First-principles data

VMnLiO4 in #7
functional: r2SCAN+U
calculated density: 3.05 g/cm3
energy relative to competing phases: 51 meV/atom

CoMnO4H in #7
functional: r2SCAN+U
calculated density: 5.34 g/cm3
energy relative to competing phases: 44 meV/atom

Hg2K in #191
functional: r²SCAN
volume: 31 A^3/atom
measured: Hg2K (Imma): volume = 30.55 Å³/atom (diffraction)

Co6HfCeB4 in #191, spin-unpolarized
functional: r²SCAN
calculated density: 9.46 g/cm3
cohesive energy of the solid: 5.68 eV/atom
total density of states (TDOS) at EF: 0.344 per eV per atom

MoCsO3 in #99
functional: rev-vdW-DF2
calculated density: 5.31 g/cm3
energy relative to competing phases: 203 meV/atom
total density of states (TDOS) at EF: 0.49 per eV per atom

thallium trifluoride in #62
functional: r2SCAN+rVV10
shear modulus: 37 GPa
Young modulus: 97 GPa

Fe2F5 in #5
functional: r2SCAN+U
net magnetic moment μ: 0.7 μ_B/atom

beta-disodium disulfide
functional: r²SCAN
volume: 22 A^3/atom
measured: Na2S2 (R-3m): volume = 26.23 Å³/atom (diffraction)

Ca3MnO4 in P2/c
functional: r2SCAN+U
calculated Eg^dir: 3.56 eV

CoF3 in Ccce
functional: r2SCAN+U fit to orders, Monte Carlo
Néel point from a spin-model fit to magnetic orders: 425 K
measured: CoF3 (R-3c): Néel temperature = 460 K

MgMnC2O6 in #13
functional: r2SCAN+U
net magnetic moment μ: 0.0 μ_B/atom

Sn5N2Se10 in #82
functional: r²SCAN
net magnetic moment μ: 0.0 μ_B/atom

MoBr2F in #59
functional: r2SCAN+rVV10
net magnetic moment μ: 0.5 μ_B/atom

Ga2PdGd in #63
functional: GGA-PBE
net magnetic moment μ: 1.8 μ_B/atom

Sn4BiAsTe4 in #166
functional: HSE
calculated band gap: 0.0 eV

NiCaAsH in #129
functional: r²SCAN
calculated density: 4.83 g/cm3
energy relative to competing phases: -3 meV/atom
cohesive energy of the solid: 3.72 eV/atom
total density of states (TDOS) at EF: 0.44 per eV per atom

Li2CsBP2 in #139
functional: r2SCAN+rVV10
calculated density: 2.77 g/cm3
energy relative to competing phases: 60 meV/atom
cohesive energy of the solid: 3.50 eV/atom

Fe3NiLi4O8 in #12
functional: r²SCAN
calculated band gap: 0.3 eV

PaOF3 in #63
functional: HSE
calculated band gap: 5.2 eV

Ra2ThO4 in Pbam
functional: HSE
calculated band gap: 4.2 eV

lithium fluorosilicate in #136
functional: GGA-PBE
volume: 10 A^3/atom

BeNiUTe in #11
functional: r2SCAN+rVV10
volume: 19 A^3/atom

MgB2C2 in #58
functional: HSE
calculated Eg^dir: 2.62 eV

Mn3O2F2 in #5
functional: r2SCAN+U
calculated band gap: 1.5 eV

FeSb2O6 in P42/mnm
functional: r2SCAN+U
volume: 11 A^3/atom

V4LiO4F in #11
functional: r2SCAN+U
largest atomic magnetic moment: 2.19 μ_B
magnetization: 0.00 T

FeTeO3F in #14
functional: r2SCAN+rVV10
net magnetic moment μ: 0.0 μ_B/atom

Co2BaO4 in #36
functional: r2SCAN+U
largest atomic magnetic moment: 2.72 μ_B
magnetization: 0.00 T
E(lowest non-FM order) − E(FM): -262 meV per magnetic atom

Zn2Be3Rh5 in #123
functional: r²SCAN
bulk modulus K: 212 GPa

OsTiSrKO6 in #216
functional: r2SCAN+rVV10
volume: 12 A^3/atom

silver(I) metaphosphate in #82
functional: GGA-PBE
ΔHf: -1.5 eV/atom

KC9 in #166
functional: r2SCAN+rVV10
net magnetic moment μ: 0.0 μ_B/atom